First-principles data

Task: estimate the DFT-r2SCAN result for InCs2Sb (space group No. 11).
Answer: V/N 50 Å^3/atom

Task: estimate the vdW-DF3-opt2 result for chalcopyrite GaCuS2.
Answer: V/N 19 Å^3/atom
In experiments on it, the volume is 18.72 Å³/atom (diffraction).

Task: estimate the DFT-PBEsol result for SnSrO3 (space group No. 186) (under 15 GPa pressure).
Answer: V/N 13 Å^3/atom
Measurements on SnSrO3 (Pnma) at ambient pressure find a volume of 13.07 Å³/atom (diffraction).

Task: estimate the DFT-PBEsol result for Bi8O8Te3S (space group P4/mmm).
Answer: V/N 19 Å^3/atom

Task: estimate the PET-MAD-S 1.6 (machine-learned potential) result for ScPt2Hg (space group P4/mmm).
Answer: V/N 17 Å^3/atom

Task: estimate the EAM (force field) result for Al7Mo6 (space group No. 166) (-1% axial strain in the [0001] direction) (remark: doubtful: it relaxed to a cell whose proportions differ from the given one's by over 8%).
Answer: V/N 16 Å^3/atom

Q: What does DFT-r2SCAN give for RhAlH6 (space group No. 166)?
A: The V/N is 7 Å^3/atom.

Q: What does r2SCAN+rVV10 give for PdFeNb6 (space group No. 200)?
A: The V/N is 17 Å^3/atom.

Task: estimate the DFT-r2SCAN result for SnHgCu2Te4 (space group No. 121) (-1.2% axial strain in the [001] direction).
Answer: V/N 30 Å^3/atom

Q: What does GFN1-xTB (tight binding) give for Al3Ga4PAs6 (space group No. 160)?
A: The V/N is 23 Å^3/atom.

Task: estimate the r2SCAN+D4 result for Pr2O2S (space group P-3m1).
Answer: V/N 18 Å^3/atom

Q: What does DFT-PBEsol give for Ba3As2N (space group No. 189)?
A: The V/N is 29 Å^3/atom.

Task: estimate the DFT-r2SCAN result for Rh2BaP2 (space group No. 139).
Answer: V/N 20 Å^3/atom

Q: What does DFT-r2SCAN give for ZnLu2Si2 (space group No. 71)?
A: The V/N is 19 Å^3/atom.

Q: What does DFT-PBEsol give for TiZr3S6Se2 (space group R-3m)?
A: The V/N is 22 Å^3/atom.

Task: estimate the TM result for Sn2Pb2MgTe5 (space group No. 160).
Answer: V/N 31 Å^3/atom